Calculated properties

VWRhPd in Pmmm | mBEEF | D(E) averaged from about 0.2 eV below to about 0.2 eV above E_F: 0.555 states/eV per atom | Fermi-surface average of v_F: 5.462 10⁵ m/s
KBrCl2 in R-3m, cell parameters taken from RbBrCl2 | DFT (PBEsol) | min. optical phonon freq. at Γ (imag. as negative): 38.35 1/cm | average electronic part of the relative permittivity: 3.284 | n_avg (long-wavelength limit, mean over directions): 1.812 | n_e − n_o: 0.597
SnAuIrHf in I-4m2 | SCAN+rVV10 | D(E) averaged from about 0.2 eV below to about 0.2 eV above E_F: 0.366 states/eV per atom | Fermi-surface average of v_F: 3.216 10⁵ m/s
Al2Ga2In3N7 in I-4m2 | r2SCAN meta-GGA | harmonic mean of the directional hole effective masses: 0.424 m_0
Ca2PbSe3 in P-3m1 | r2SCAN meta-GGA | min. optical phonon freq. at Γ (imag. as negative): 51.38 1/cm | κ_l,avg (300 K): 1.957 W/m·K | in-plane (⊥ c) lattice thermal conductivity at 300 K: 2.065 W/m·K | κ_L,c(300 K): 1.742 W/m·K | κ_l,avg (300 K, no isotope scattering): 1.982 W/m·K
β-barium hexafluorozirconate, +3% equibiaxial strain in (001), other strain components zero | HSE06 hybrid DFT (remark: without LO-TO splitting) | highest Γ-point phonon frequency: 537 1/cm
Cd3AsBr3 in Pm | AM05 | conduction-band effective mass: 0.15 m_0
Bi2TmO4I in P4/mmm | r2SCAN meta-GGA | atomic volume: 18.3 Å^3/atom; vs expt.: volume 18.01 Å³/atom (diffraction)
zircon-type lutetium orthovanadate in I4_1/amd | vdW-DF-cx | computed energy band gap: 2.92 eV; vs expt.: band gap 3.8 eV (single crystal)
actinium oxide in P-3m1 | DFT (PBEsol) | atomic volume: 17.8 Å^3/atom; vs expt.: volume 18.16 Å³/atom (diffraction)
Mn3VNb2 in P4/mmm | SOGGA | bulk modulus B_0: 250 GPa
ordered Na0.5Li0.5AuF4 in C2/m, +1.2% (001) biaxial strain | GW (G₀W₀@r²SCAN) | computed energy band gap: 6.67 eV
BiAg2NaBr4Cl2 in P1 | r2SCAN meta-GGA | E_f: -1.03 eV/atom
TaGe2 in P6222, at 10 GPa | DFT (PBEsol) | atomic volume: 15.0 Å^3/atom; vs expt.: TaGe2 (P6222) at ambient pressure: volume 15.79 Å³/atom (diffraction)
SnSrO2 in Pmmn | DD-r²SCANH | computed minimum direct band gap: 2.544 eV
CuAuTiMg in F-43m | DFT (PBEsol) | elastic tensor component C44: 83.93 GPa | Drude plasma energy ħω_p averaged over directions: 3.624 eV | orientation-averaged ρλ product: 15.26 10⁻¹⁶ Ω m² | isotropic Poisson ratio (VRH): 0.328 | longitudinal wave speed c_L in a polycrystal: 4.590 km s⁻¹ | isotropic aggregate V_S: 2.320 km s⁻¹
HfNa2Rb2Te4 in C222, cell parameters taken from Cs2Na2HfTe4 | HSE06 hybrid DFT | computed minimum direct band gap: 2.838 eV
GaAl3P3Sb in Cm, -3% uniaxial strain along [010] | DFT (PBEsol) (remark: doubtful: the gap is so narrow that the bands may be crossed or inverted) | computed energy band gap: 0.02 eV
zinc-blende aluminum nitride, +3% equibiaxial strain in (001), other strain components zero | WC | strain-induced change in total energy: 23.68 meV atom⁻¹ | average of the two in-plane principal stresses (tension taken as positive): 11.93 GPa
LiSe in P-1 | DFT (PBEsol) | a: 4.338 Å | lattice parameter b: 4.480 Å | unit-cell parameter c: 5.261 Å | theoretical density: 3.487 g/cm³ | mean NN distance: 2.517 Å
CuTaHf in P4/mmm | DFT (PBEsol) | E_f: 0.04 eV/atom
MgCaS2 in P4/mmm | rMGGAC | computed energy band gap: 3.27 eV
ordered Cd0.25Hg0.5Mg0.25S in Cm | MACE-MPA-0 (machine-learned potential) | atomic volume: 25.9 Å^3/atom
AlVNb6 in Pm-3 | DFT (PBEsol) | D(E) averaged from about 0.2 eV below to about 0.2 eV above E_F: 1.039 states/eV per atom | G_Hill: 70.42 GPa | Young's modulus (Voigt–Reuss–Hill average): 186.8 GPa | elastic tensor component C11: 291.6 GPa | elastic tensor component C12: 123.7 GPa | elastic tensor component C44: 62.62 GPa